When monoclinic YGaAl₂N₄ (Pm) (fixed InGaAl₂N₄ cell) is calculated with BLYP, the electron effective mass is 0.27 m_e.
When orthorhombic Ta₂O₅ (Pmm2) is calculated with PBE0@PBE, the theoretical smallest direct gap is 5.103 eV. In experiments on Ta2O5 (Amm2), the band gap is 4.0 eV (powder, diffuse reflectance).